First-principles data

## cubic Co12Pt17 intermetallic (space group I-43m, No. 217)
r²SCAN results
bulk modulus K: 237 GPa

## V9Mn8Fe2 (space group R-3m)
r²SCAN results
bulk modulus K: 107 GPa

## hexagonal rubidium scandium oxide RbSc15O4 (space group P-6m2, No. 187)
r²SCAN results
bulk modulus K: 69 GPa

## orthorhombic AmCsSSe2Zn (space group Cmcm, No. 63)
r²SCAN results
bulk modulus K: 26 GPa

## orthorhombic cadmium manganese oxide Cd5Mn2O8 (space group Immm, No. 71)
r²SCAN+U results
bulk modulus K: 141 GPa

## orthorhombic cesium barium antimonide CsBaSb (space group Pnma, No. 62)
r²SCAN+rVV10 results
bulk modulus K: 19 GPa

## monoclinic zinc titanium oxide Zn2Ti5O12 (space group C2/m, No. 12)
r²SCAN results
bulk modulus K: 191 GPa

## orthorhombic thallium lanthanum oxide TlLaO3 (space group Pnma, No. 62)
GGA-PBEsol results
bulk modulus K: 126 GPa

## Ti2GeSi3 (space group Pmma)
GGA-PBEsol results
bulk modulus K: 136 GPa

## tetragonal zinc indium aluminum selenide Zn2InAl3Se8 (space group P-4, No. 81)
r²SCAN+rVV10 results
bulk modulus K: 45 GPa

## orthorhombic Co2InReSc8Si2Zr4 (space group Immm, No. 71)
r²SCAN results
bulk modulus K: 90 GPa

## LiBa3TeF5 (space group P4/nmm)
r²SCAN results
bulk modulus K: 49 GPa

## orthorhombic B4Bi2Ta2Zr (space group Immm, No. 71)
r²SCAN results
bulk modulus K: 68 GPa

## orthorhombic SrLaPd2 intermetallic (space group Pmmn, No. 59)
r²SCAN results
bulk modulus K: 50 GPa

## monoclinic Ca7H16O18Sr2 (space group C2/m, No. 12)
r²SCAN results
bulk modulus K: 32 GPa

## trigonal Al15Mg4N35Si13 (space group P3m1, No. 156)
r²SCAN results
bulk modulus K: 184 GPa

## triclinic Al4F30In4MgPb (space group P-1, No. 2)
r²SCAN+rVV10 results
bulk modulus K: 38 GPa

## orthorhombic copper germanate
r²SCAN results
bulk modulus K: 49 GPa
measured: bulk modulus = 40 GPa (energy-dispersive synchrotron X-ray diffraction)

## hexagonal rubidium gallium hydride RbGaH3 (space group P-62m, No. 189)
r²SCAN results
bulk modulus K: 12 GPa

## orthorhombic SrMg2Ir intermetallic (space group Cmcm, No. 63)
r²SCAN results
bulk modulus K: 47 GPa

## tetragonal Nb5Bi2 intermetallic (space group I4/mmm, No. 139)
r²SCAN results
bulk modulus K: 60 GPa

## Ti4WSi5As5 (space group P4/n)
r²SCAN results
bulk modulus K: 145 GPa

## monoclinic ClO8PSi2Y4 (space group P21/m, No. 11)
r²SCAN results
bulk modulus K: 96 GPa

## hexagonal tantalum gallium nitride Ta2Ga2N (space group P63/mmc, No. 194)
r²SCAN results
bulk modulus K: 186 GPa